First-principles data

Formula  System  Method  Paramagnetic gap from DMFT on the frontier bands [eV]  Long-lived local moment along one axis from paramagnetic DMFT on the frontier bands [Bohr magnetons]  experiment
orthorhombic SrCuO<sub>2</sub>  bands: r2scan, kelvin: 600  r2SCAN+DMFT on the frontier bands at 600 K, paramagnetic  1.9  1  SrCuO2 (Cmcm): band gap = 1.42 eV (single crystal, 300 K, polarized absorption)